Computed values

Heusler Co2MnGa | DFT (PBEsol) | lattice constant a: 5.633 Å; vs experimental value: a = 5.767 Å
(11-20)-oriented rhombohedral La2ZnPtO6 surface in R-3, 11.4 Å film | HSE06 hybrid DFT | mean distance to the nearest neighbour: 2.060 Å | distance between the film's outermost nuclei: 10.54 Å | shortest distance between two atoms: 1.926 Å
(001)-oriented orthorhombic MgH2OCl2 surface in Pnma, 11.3 Å film | PBEsol+D3(BJ) | electron affinity: 2.91 eV
Cu2Al5 in R-3m, neutral Al vacancy (next to 9 Al and 3 Cu), 49-atom cell | r2SCAN meta-GGA | mean outward shift of the defect site's first shell of neighbours: -0.026 Å | largest shift of a host atom: 0.056 Å
NbSn2S6, sheet | DFT-LDA | density of states within about 0.4 eV of the Fermi level: 0.289 states/eV per atom
CaMg4Ir in Pmma, neutral Ir vacancy, 24-atom cell | HSE06 hybrid DFT | density of states within about 0.4 eV of the Fermi level: 0.450 states/eV per atom
KSnH in Ama2, (100) surface, 14.0 Å film | HSE06 hybrid DFT | ionization energy: 2.91 eV
monoclinic TiGe3O8 in P2/m, neutral O interstitial (O_{i}), 48-atom cell | DFT-LDA | computed widest gap near the Fermi level: 1.270 eV | computed gap between filled and empty levels: 1.270 eV
(100)-oriented orthorhombic Cs2HgClBr3 surface in Immm, 13.6 Å film | HSE06 hybrid DFT | computed band gap: 2.09 eV
B-tantala in C2/c, Ga replacing Ta (Ga_{Ta}), 25% Ga | DFT (PBEsol) (remark: doubtful) | computed widest gap near the Fermi level: 2.667 eV; vs experimental value: undoped Ta2O5 (phase not stated): band gap 4.0 eV (approximate)
rhombohedral Sc2Mn3Al in R-3m, Mg replacing Sc (Mg_{Sc}), 1 in 8 | r2SCAN+SOC | substitution energy: 0.95 eV
tetragonal ScAlV2O8 in I-4m2 | r2SCAN meta-GGA | mean electron effective mass: 1.43 m_e
(010)-oriented monoclinic Ca3Pd2Sn3 surface in C2/m, 9.2 Å film | HSE12s | computed band gap: 0.00 eV
Sc6Ga2N in Fm-3m | DFT (PBEsol) | density of states within about 0.2 eV of the Fermi level: 0.806 states/eV per atom | shear modulus (Hill average): 58.95 GPa | Young's modulus (Hill average): 143.8 GPa | elastic constant C11: 148.6 GPa | elastic constant C12: 53.96 GPa | elastic constant C44: 68.29 GPa
ScPd6Sb in P4/mmm, neutral Sb-on-Sc antisite, 32-atom cell | HSE06 hybrid DFT | density of states within about 0.4 eV of the Fermi level: 0.311 states/eV per atom
tetragonal NiTeO in P4/nmm, N replacing O (N_{O}), 12.5% N | vdW-DF3-opt2 | density of states within about 0.4 eV of the Fermi level: 0.696 states/eV per atom